Compound & Space group & Case & Theory & Remark & Result & lab value \\
\hline
Pd$_{7}$Se$_{2}$ & P2$_{1}$/c, #14 & - & r2SCAN+rVV10, from the optical spectrum & - & plasma frequency of the Drude term 2.47 eV & - \\
BeZnSi$_{2}$P$_{4}$ & I-4, #82 & - & HSE & - & formation energy -0.4 eV atom⁻¹ & - \\
Ga6Se7 & P21/m & - & AMSET (on HSE06's bands) & - & photodiode electron mobility μ$_{n}$ 40.8 cm²/(V s); μ$_{p}$ in the photodiode 7.8 cm²/(V s) & - \\
KCrO3F & P1 & - & HSE & - & theoretical minimum direct energy gap 4.29 eV & - \\
cristobalite-type BPO4 & I-4 & gap: HSE06, wavelength: 589, thickness: 500 & r²SCAN & - & theoretical Kane parameter E$_{p}$ for the transition across the lowest direct bandgap 0.18 eV & - \\
Ba(N$_{3}$)$_{2}$ (barium diazide) & P2$_{1}$/m, #11 & - & r2SCAN with independent particles and HSE06's gap, where absorption reaches 1 per μm & 0.35 eV above the gap & threshold energy hν for an absorption coefficient of 1 per micron 5.46 eV & - \\
RbZn$_{4}$P$_{3}$ & P4/mmm, #123 & - & QSGW with the vertex & - & quasiparticle band gap from QSGW including vertex corrections 1.26 eV; lowest direct QP bandgap (QSGW incl. vertex correction) 1.26 eV & - \\
ZnMoO$_{4}$ (zinc molybdenum oxide) & P2/c, #13 & (010) face & r2SCAN+rVV10 & - & surface energy σ 0.6 J/m2 & - \\
L10 FeNi & - & - & r²SCAN & - & atomic volume 11 Å3/atom & volume 11.49 Å³/atom (diffraction) \\
W5Si3-type Cr$_{5}$Si$_{3}$ & - & - & r²SCAN & - & bulk modulus K 139 GPa & - \\
Hf$_{4}$NiBi$_{2}$ & I4/mcm, #140 & - & r²SCAN & - & formation energy -0.3 eV atom⁻¹ & - \\
LiMg$_{8}$Au$_{6}$ & R-3, #148 & - & r²SCAN & - & shear modulus μ 25 GPa; Young's modulus 68 GPa & - \\